DFT results

Formula, Symmetry, Case, Theory, Remark, Highest phonon wavenumber at q = 0 (without LO–TO splitting) [cm⁻¹], lab value
RuCuAl2, No. 123, -, DFT (PBEsol), without LO-TO splitting, 414, -
Li2O, Fm-3m, -, DFT (PBEsol), without LO-TO splitting, 538, "highest zone-centre phonon 520 cm⁻¹ (antifluorite, powder, Raman spectroscopy)"
anti-NiAs-type NbN, -, -, PET-OMAD-S (machine-learned potential), without LO-TO splitting, 657, -
BeZn2S3, P3m1, -, DFT (PBEsol), without LO-TO splitting, 586, -
NbMo, No. 11, -, r2SCAN meta-GGA, without LO-TO splitting, 246, -
β-Sn, -, at 2 GPa, GFN1-xTB (tight binding), without LO-TO splitting, 214, "Sn (beta-Sn, body-centred tetragonal, I41/amd) at ambient pressure: highest zone-centre phonon 125.1 cm⁻¹ (300 K, Raman scattering)"
CdPtF6, R-3, -, DFT (PBEsol), without LO-TO splitting, 601, -
TlCl, No. 225, -, DFT (PBEsol), without LO-TO splitting, 81, TlCl (Pm-3m): zone-centre TO phonon 63 cm⁻¹ (infrared reflectivity oscillator fit)